At the HSE06 level, TiGe$_{3}$O$_{8}$ (No. 12) shows a computed widest gap near the Fermi level of 3.506 eV and a computed gap between filled and empty levels of 3.506 eV.
According to PBE, a silicon atom occupying a gallium lattice site (site 2 of 2) in Ga$_{2}$AlP$_{3}$ (No. 156) (12.5% Si substitution) has a computed widest gap near the Fermi level of 1.318 eV and a computed gap between filled and empty levels of 0.000 eV.
At the HSE06@PBE level, a neutral missing oxygen atom (site 4 of 4) in Mg$_{5}$Cd$_{2}$O$_{7}$ (No. 12) (supercell size: 42 atoms) shows a computed widest gap near the Fermi level of 2.960 eV and a computed gap between filled and empty levels of 2.960 eV.
According to HSE06, an aluminum atom occupying a lead lattice site in altaite (PbTe) (1/16 substitution) has a computed widest gap near the Fermi level of 0.238 eV, a computed gap between filled and empty levels of 0.000 eV, a net spin moment of the cell of 1 μB and a largest spin moment on one atom of 0.129 μB. Experimentally, undoped PbTe (Fm-3m) has a band gap of 0.32 eV (298 K).
According to LDA, a neutral phosphorus-on-arsenic antisite defect in Ga$_{2}$Al$_{2}$P$_{3}$As (No. 38) (supercell size: 32 atoms) has a computed widest gap near the Fermi level of 1.322 eV and a computed gap between filled and empty levels of 1.322 eV.
According to LAK, a bromine atom occupying a sulfur lattice site (next to 3 Ge and 3 Sc) in Sc$_{2}$Ge$_{2}$S$_{5}$ (No. 164) (1/20 substitution) has a computed widest gap near the Fermi level of 1.151 eV and a computed gap between filled and empty levels of 0.000 eV.
According to PBEsol, Zr substituting for Al (site 3 of 3) in GaAl3O6 (R3) (1 in 12) has a computed widest gap near the Fermi level of 4.718 eV and a computed gap between filled and empty levels of 0.000 eV. In the lab, GaAl3O6 (alloy, R-3c) shows a band gap of 7.88 eV (film, XPS energy-loss onset).
At the r2SCAN level, In$_{3}$AlN$_{4}$ (No. 8) shows a computed widest gap near the Fermi level of 0.747 eV and a computed gap between filled and empty levels of 0.747 eV.